Calculated properties

We ran PET-OMat-S (machine-learned potential) on I₃SnTl [R-3] and found that its lowest optical phonon frequency at Γ (imaginary shown as negative) is 20.07 cm^-1. We ran r2SCAN meta-GGA on Pt5IrGe2Si [Amm2] and found that its formation enthalpy is -0.4 eV atom⁻¹. When TaNbCo4B4 [Cmmm] is calculated with DFT (PBEsol), the density of states N(E) averaged over approximately E_F ± 0.4 eV is 0.610 states/eV per atom, the Hill-averaged shear modulus G_H is 192.9 GPa, the Young's modulus (Voigt–Reuss–Hill average) is 479.5 GPa, the maximum phonon frequency at Γ (simulation cell) is 665.4 cm^-1, the mixing energy relative to NbCo₂B₂ and TaCo₂B₂ in the I4/mmm structure is -0.512 meV atom⁻¹ and the isotropic Poisson ratio (VRH) is 0.243. When C₃Mg₂ [C2/m] (uniaxial [001] strain of +2.4%) is calculated with DFT-LDA, the cell volume per atom is 11 Å³/atom. When Fe2CoGe [F-43m] is calculated with PBEsol+DMFT, the calculated band gap is 0.0 eV. We ran GLLB-SC on MgSe₂Zn [I-42d] and found that its calculated direct gap E_g,dir is 3.605 eV. When Si₃Sn [P-3m1] is calculated with HSE06 hybrid DFT, the calculated direct gap E_g,dir is 0.597 eV. We ran PET-OMat-S (machine-learned potential) on Be₂P₃SbSi₂ [C2] and found that its lowest optical phonon frequency at Γ (imaginary shown as negative) is 134.4 cm^-1. When Ba3ZnO [Pm-3m] is calculated with SCAN, the formation enthalpy is -1.2 eV atom⁻¹. We ran r2SCAN meta-GGA on CoMn₂Zn [P4mm] (under biaxial strain of +1.5% in the (100) plane) and found that its magnetic moment is 2.2 Bohr magnetons per atom. We ran BLYP on Bi₃BrI₂Sr₆ [C2/m] and found that its electron band mass is 0.16 mₑ. We ran DFT (PBEsol) on Cu2GeTe3 [Imm2] (-2.25% uniaxial strain along [001], other dimensions held) (remark: without LO-TO splitting) and found that its highest phonon wavenumber at q = 0 (without LO–TO splitting) is 223 cm^-1. We ran r2SCAN meta-GGA on ScRhZn3Cd [R3m] and found that its hole effective mass (harmonic mean over directions) is 0.148 mₑ. We ran MACE-MPA-0 (machine-learned potential) on C₆NbSi₂W₃ [P3m1] (remark: without LO-TO splitting) and found that its highest phonon wavenumber at q = 0 (without LO–TO splitting) is 636 cm^-1. When Li₆NP [P-3m1] ((2+2) SL) is calculated with r2SCAN meta-GGA, the hole effective mass (harmonic mean over directions) is 0.639 mₑ. When Ir₂LaZr₂ [I4/mmm] is calculated with DFT-LDA, the calculated band gap is 0.0 eV. When Al₂Ga₃N₃O₃ [Pmm2] is calculated with HSE06 hybrid DFT, the electron band mass is 0.30 mₑ. We ran DFT-LDA on AsBi₅ [Cm] and found that its density of states N(E) averaged over approximately E_F ± 0.4 eV is 0.283 states/eV per atom. We ran r2SCAN meta-GGA on La₄Se₃Sn [I4/mmm] (uniaxial [100] strain of +0.8%) and found that its cell volume per atom is 31 Å³/atom. We ran HSE06 hybrid DFT on HLiPr₂Se₃ [Immm] and found that its magnetic moment is 0.6 Bohr magnetons per atom. When CdLi₂MgP₂ [P-4m2] is calculated with DFT-LDA, the cell volume per atom is 17 Å³/atom. We ran r2SCAN+D3(BJ) on infinite-layer SrCuO2 [P4/mmm] (+2.25% uniaxial strain along [100], other dimensions held) and found that its density of states N(E) averaged over approximately E_F ± 0.2 eV is 0.179 states/eV per atom and its Fermi velocity averaged over the Fermi surface is 6.781 10⁵ m/s. We ran DFT (PBEsol) on w-AsB and found that its average lattice thermal conductivity at 300 K is 927.1 W/m·K, its in-plane (⊥ c) lattice thermal conductivity at 300 K is 989.6 W/m·K, its lattice thermal conductivity parallel to c (300 K) is 802.2 W/m·K and its mean κ_lat of the monoisotopic crystal at T = 300 K is 1052 W/m·K. When AsB (F-43m) is measured, the thermal conductivity is 1200 W/(m K) (300 K). When AsB (zincblende, F-43m) is measured, the thermal conductivity is 11.4 W/(cm K). When NiPPd [P-62m] (in the FeNiP lattice) is calculated with DFT (PBEsol), the density of states N(E) averaged over approximately E_F ± 0.2 eV is 0.482 states/eV per atom.